First-principles data

MS2 gives intermetallic MnNi (space group #123) (remark: in its own antiferromagnetic order) a magnetization M of 0.00 μ_B/atom. revPBE+D3 predicts that hafnium germanate (HfGeO₄) (space group #88) has an elastic tensor component C33 of 312 GPa, an elastic tensor component C44 of 73.6 GPa and an elastic tensor component C66 of 95.4 GPa. revPBE gives cobalt diphosphide (CoP₂) (space group #14) a calculated minimum direct energy gap of 0.49 eV. Experimentally, it has a band gap of 0.34 eV (powder, temperature dependence of resistivity). rVV10 gives joegoldsteinite (manganese thiochromite) a lattice parameter a of 10.082 angstrom. Measurements on it find a = 10.055 Å (cubic). r2SCAN+rVV10 predicts that cesium thiocyanate (CsSCN) (space group #62) has a cohesive energy per atom of 4.67 eV/atom. DFT-r2SCAN predicts that orthorhombic lithium borohydride has a ΔEf of -0.37 eV/atom. When it is measured, the formation enthalpy is -0.3296 eV/atom (298 K). DFT-PBE predicts that Pb₅S₂I₆ (space group #12) has a ΔEf of -0.61 eV/atom. B3LYP gives elpasolite cesium silver bismuth chloride a ΔEf of -1.49 eV/atom. HSEsol predicts that ZnBr2 (space group I41/acd) has a calculated band-gap energy of 4.72 eV. RPBE gives B2 cobalt aluminide a m_spin(Co) of 0.00 μB. r2SCAN+D3 predicts that forsterite (magnesium orthosilicate) has a ΔEf of -3.12 eV/atom. In experiments on it, the formation enthalpy is -2174.4 kJ/mol (forsterite, 298 K, assessed for consistency with phase equilibria). DFT-HSE06 gives Li₂SO₄·H₂O (space group #4) (structure relaxed at the r²SCAN level) a calculated band-gap energy of 7.70 eV.